formula; symmetry; case; functional; remark; theoretical energy gap [eV]; observed
O2IF; Cc, #9; -; HSE06+D3; doubtful: two programs disagree under rev-vdW-DF2; 4.4; -
CSe2; Pa-3, #205; at 1 GPa; HSE06+D3; -; 3.2; -
ordered Zr1.5Ti0.5CIn; P3m1, #156; -; DFT (r2SCAN); -; 0.0; -
Ti2ZrSeTe5; P3m1, #156; -; vdW-DF3-opt2; -; 0.0; -
C23H6F10O2S2; P-1, #2; -; HISS; -; 2.2; -
ordered Cd0.5Mg0.5Se; Pmmn, #59; -; hybrid DFT (HSE06); -; 1.1; -
NaIrS2; P-3m1; -; hybrid DFT (HSE06); -; 2.2; -
FeRhPt; I4mm; +3.6% shear strain between [001] and [100]; r²SCAN+SOC; not the ground state; 0.0; -
KInMo2O8; P-3m1; on the lattice of RbInMo2O8; hybrid DFT (HSE06); -; 5.8; -
C4Cl6; C2/m, #12; -; HSE06+D3; -; 5.8; -
K2TiBr4I2; C2/m, #12; -; SCAN; -; 1.5; -
NaBaTiBiO6; F-43m; -1% biaxial strain in the (001) plane; GW (G0W0 from PBE); -; 2.6; -
Mg2Pt4B; Cmmm, #65; (001)-plane biaxial strain: -3%, cell clamped out of plane; MS-PBEl; -; 0.0; -
Rb2HfClBr5; I4mm, #107; -; hybrid DFT (HSE06); -; 4.4; -
ordered Ba0.5Sr0.5O2; C2/m, #12; at 12 GPa; evGW@r²SCAN; -; 5.2; -
FeCo3Ni4; Immm, #71; (100) in-plane biaxial strain of -0.8%; DFT (PBEsol); -; 0.0; -
KAgO2; Pmmm, #47; -; hybrid DFT (HSE06); -; 2.3; -
wurtzite InN; -; applied [11-20]–[1-100] shear of +4.5%; hybrid DFT (HSE06); -; 0.6; unstrained InN (P63mc): band gap = 0.7 eV (300 K, direct)
ordered Sn0.5Ge0.5Se0.5Te0.5; R3m, #160; (10-10) in-plane biaxial strain of -2%; mBEEF; doubtful: the gap is so narrow that the bands may be crossed or inverted; 0.1; -
SiO2; P1, #1; uniaxially strained by +2% along [100], zero transverse strain; DFT (r2SCAN); -; 6.5; unstrained SiO2 (phase not stated): band gap = 9.0 eV (indirect)
CrMg3; I4/mmm, #139; -; hybrid DFT (HSE06); -; 0.0; -
Ba2SO; Pmma, #51; -; hybrid DFT (HSE06); -; 2.3; -
CuSbS2; Pnma, #62; at 3 GPa; vdW-DF-cx; -; 0.9; CuSbS2 (Pnma) at ambient pressure: band gap = 1.5 eV (approximate)
alpha-Zn2V2O7; -; keeping the Ni2V2O7 lattice; HSE12s; -; 4.3; -
ordered Sn0.0625Ge0.8125Si0.125; P3m1, #156; -; hybrid DFT (HSE06); -; 0.2; -
CsInBiH; P3m1, #156; (0001) in-plane biaxial strain of +2%; BLYP; doubtful; 0.0; -
AgSe; I4/m; +2.4% uniaxial strain along [001]; hybrid DFT (HSE06); -; 0.0; -
WMn2AlB4; Pmmm; -; hybrid DFT (HSE06); -; 0.0; -
Pd5Bi; Cmme; -; DFT (PBEsol); -; 0.0; -
LuTiNO2; Imma; -; B1WC; -; 1.3; -
ScSiS3; P-31m, #162; -; HSE06+D3; -; 2.0; -
SrCu2O2; I41/amd, #141; (100)-plane biaxial strain: +2%, cell clamped out of plane; DFT (PBEsol); -; 1.7; unstrained SrCu2O2 (I41/amd): band gap = 3.3 eV